PW91 predicts that ordered Hf₀.₇₅Zr₀.₂₅N (space group Cmmm, No. 65) (at p = 6 GPa) has a density of states within about 0.2 eV of the Fermi level of 0.320 states/eV per atom.
DFT-PBE predicts that Co₃Fe (space group Pm3̄m, No. 221) has a density of states within about 0.2 eV of the Fermi level of 1.049 states/eV per atom, a mean Fermi velocity of 3.293 10⁵ m/s, a spin polarisation near the Fermi level of -54.36 % and a largest spin moment on one atom of 2.583 μB.
DFT-PBE predicts that ordered Mg₀.₂₅Cd₀.₇₅ (space group Pm3̄m, No. 221) has a density of states within about 0.2 eV of the Fermi level of 0.367 states/eV per atom, a mean Fermi velocity of 12.42 10⁵ m/s, a shear modulus (Hill average) of 7.84 GPa, a Young's modulus (Hill average) of 22.17 GPa, an elastic constant C11 of 61.04 GPa and an elastic constant C12 of 33.61 GPa. In the lab, Mg0.25Cd0.75 (P63/mmc) shows a shear modulus of 11 GPa (Voigt average from measured stiffnesses).
DFT (LDA) gives Ag₂AuCu₃Sn₂ (space group Pm, No. 6) ((001) plane strained biaxially by -1%) a density of states within about 0.2 eV of the Fermi level of 0.264 states/eV per atom, an energy relative to the unstrained cell of 1.284 meV/atom and a mean in-plane stress, positive in tension of -1.226 GPa.
DFT (r2SCAN) predicts that Nb3MoRu4 (space group Pmmm) (at 10 GPa) has a density of states within about 0.2 eV of the Fermi level of 1.090 states/eV per atom.
WC predicts that AlCOW (space group P3m1, No. 156) has a density of states within about 0.2 eV of the Fermi level of 0.431 states/eV per atom and a mean Fermi velocity of 3.288 10⁵ m/s.
DFT-PBEsol gives LaPd2Ge2 (space group I4/mmm) (-4.5% uniaxial strain along [001], other dimensions held) a density of states within about 0.2 eV of the Fermi level of 0.479 states/eV per atom, an energy relative to the unstrained cell of 23.34 meV/atom and a uniaxial stress, positive in tension of -9.090 GPa.
DFT-PBEsol predicts that Ag₂CuSn (space group Pmm2, No. 25) ((001) plane strained biaxially by +1.6%) has a density of states within about 0.2 eV of the Fermi level of 0.259 states/eV per atom and a mean in-plane stress, positive in tension of 1.822 GPa.
DFT-PBE predicts that ordered Hf₀.₅Zr₀.₅NbN₂ (space group Pmm2, No. 25) has a density of states within about 0.2 eV of the Fermi level of 0.368 states/eV per atom.
DFT-PBEsol predicts that AuNaS₂ (space group Fdd2, No. 43) (keeping the NaBiS₂ lattice) has a density of states within about 0.2 eV of the Fermi level of 0.352 states/eV per atom.
DFT-PBE predicts that BLi₆Si₂ (space group P6̄2m, No. 189) (remark: doubtful) has a density of states within about 0.2 eV of the Fermi level of 0.291 states/eV per atom.
MS2 gives ordered Nb₀.₅Ta₀.₅W (space group P2/m, No. 10) a density of states within about 0.2 eV of the Fermi level of 0.713 states/eV per atom and a mean Fermi velocity of 5.632 10⁵ m/s.
r²SCAN+rVV10 gives N₄Nb₂TaZr (space group R3̄m, No. 166) a density of states within about 0.2 eV of the Fermi level of 0.377 states/eV per atom.
DFT-PBEsol gives RuNiAl2 (space group P4/mmm) (+0.8% biaxial strain in the (001) plane) a density of states within about 0.2 eV of the Fermi level of 0.350 states/eV per atom, a mean Fermi velocity of 5.278 10⁵ m/s, an energy relative to the unstrained cell of 1.669 meV/atom and a mean in-plane stress, positive in tension of 2.550 GPa.
DFT-PBEsol predicts that AgAsIP (space group Pmm2, No. 25) has a density of states within about 0.2 eV of the Fermi level of 0.371 states/eV per atom and a mean Fermi velocity of 7.088 10⁵ m/s.
DFT-PBE predicts that NiPt (space group P-6m2) has a density of states within about 0.2 eV of the Fermi level of 1.787 states/eV per atom, a mean Fermi velocity of 2.352 10⁵ m/s, a spin polarisation near the Fermi level of -75.71 % and a largest spin moment on one atom of 0.860 μB. Experiment gives Ni0.5Pt0.5 (alloy, Fm-3m) an ordered moment of 0.28 μB (for Ni, magnetic diffuse neutron scattering).